First-principles data

Formula  Space group  Case  Theory  Remark  Result  lab value
Na2Se3Sn  Cc  -  r²SCAN+rVV10  -  static dielectric constant 7.4  -
Ga2LaZn2  I4/mmm  -  phonons alone in PBEsol, at 300 K  -  mean free path of electrons at 300 K 13.0 nm  -
HPd3Sr  Pm-3m  -  r²SCAN  -  volume 15.1 Å³/atom  -
Li4CuCl5  C2/c  -  r²SCAN+rVV10  -  density-of-states mass of the electrons 0.83 mₑ; electron mass in the lightest direction 0.40 mₑ; electron mass in the heaviest direction 6.29 mₑ; electrons' distance to the next band at their edge 1.87 eV; density-of-states mass of the holes 1.94 mₑ; hole mass in the lightest direction 0.70 mₑ  -
B3HgLiO6  C2/m  -  HSE  -  volume 14.4 Å³/atom  -
Cl4K2O2Os  I4/mmm  (112)-oriented surface  r²SCAN+rVV10  -  surface energy 0.21 J/m2  -
Ba2IrAl  R3m  -  r²SCAN  -  density 5.49 g/cm³; cohesive energy 4.13 eV/atom  -
Cs2LiAlCl6  Fm-3m  -  r²SCAN+rVV10  -  density 3.41 g/cm³; energy above competing phases 10 meV/atom; cohesive energy 3.65 eV/atom  -
Ru2AlSb  Fm-3m  -  r²SCAN  -  density 9.80 g/cm³; energy above competing phases 100 meV/atom; cohesive energy 5.05 eV/atom; states at Fermi level 0.09 per eV per atom  -
B6Ba2H4O13  P21  -  r²SCAN, of the electrons alone, at long wavelengths  -  refractive index 1.657; birefringence 0.045  -
HfO6Sr2Zr  I4/m  -  r²SCAN  without LO-TO splitting  highest zone-center phonon frequency 819 cm-1  -
Na3BiO4  P2/c  -  r²SCAN  -  volume 13.0 Å³/atom  volume 13.08 Å³/atom (diffraction)
InGaS3  Cmc21  -  HSE  -  computed band gap 2.77 eV  InGaS3 (P61): band gap 2.73 eV (imaging spectroscopic ellipsometry)
SrAu5  P6/mmm  -  r²SCAN  -  phonon-limited resistivity at 300 K along the best direction 8.68 μΩ cm; ratio of the highest to the lowest resistivity by direction 2.93; phonon-limited resistivity at 77 K by Ziman's formula in r2SCAN 3.65 μΩ cm; rise of the phonon-limited resistivity with temperature at 300 K in r2SCAN 0.34 % per K; Drude lifetime of the electrons at 300 K in r2SCAN 8.2 fs; plasma energy in r2SCAN 6.22 eV  -
Cl2NaO4Sb3  Amm2  -  r²SCAN+rVV10  -  volume 16.7 Å³/atom  -
HI2Lu  R3m  -  r²SCAN+D4  -  density 6.92 g/cm³; energy above competing phases 6 meV/atom  -
CdK2Te2  Immm  -  r²SCAN+rVV10  -  volume 35.7 Å³/atom  -
BiCrMnS4  P2/m  -  r²SCAN+rVV10  -  volume 19.9 Å³/atom  -
NbPdZn2  Fm-3m  -  r²SCAN  -  computed band gap 0.00 eV  -
AlNa2Te4Tl  I-42m  -  HSE  -  computed least direct gap 0.95 eV  -
Hg3Zr  Pm-3m  -  r²SCAN  -  formation energy -0.12 eV/atom  -
rhombohedral Cr2Se3  -  -  r²SCAN+rVV10  -  density 5.63 g/cm³; energy above competing phases -24 meV/atom; cohesive energy 3.95 eV/atom; states at Fermi level 0.03 per eV per atom  Cr2Se3 (M (monoclinic, I2/m), C2/m): density 5.84 g/cm³ (X-ray density); Cr2Se3 (phase not stated): cohesive energy 3.47 eV per atom (heats of formation)
RbIrS2  R-3m  -  HSE  -  computed band gap 2.28 eV  -
ScPd2Be2  I4/mmm  -  GGA-PBEsol  -  volume 13.8 Å³/atom  -
CuGaSc2  Fm-3m  -  GGA-PBEsol  -  volume 17.4 Å³/atom  -
Nb3S6Y  R32  -  r²SCAN  -  highest zone-centre line's slope with pressure 5.29 cm⁻¹ per GPa; highest zone-centre line's Grüneisen parameter 1.14; highest Raman-active line's slope with pressure 5.29 cm⁻¹ per GPa; least Grüneisen parameter of a zone-centre line above 50 cm⁻¹ 0.46; bulk modulus under hydrostatic pressure 90 GPa; highest vibration at Γ, without the longitudinal shift 417 cm⁻¹  -
O8S3  P1  -  r²SCAN+rVV10  -  volume 14.3 Å³/atom  -
BiBr3  Pnnm  -  r²SCAN+D4  -  mean electron effective mass 0.85 m_e  -
BrIN2Si2  Pc  -  HSE  -  computed band gap 4.53 eV  -
S3SbTl3  R3m  -  r²SCAN, averaged at 300 K  -  mean hole mass 0.87 mₑ  hole mass 0.88 m_e (heavy holes, 10 K, from exciton line shapes in wavelength-modulated reflection)
Cs2H6IrTl  Fm-3m  -  HSE  -  net magnetic moment 0.00 μB/atom  -
Cu4Li6P5  I-4  wavelength: 633, thickness: 10  GGA-PBEsol  -  contrast of the reflectance between polarisations at 633 nm 0 points; redness a* less yellowness b* -68  -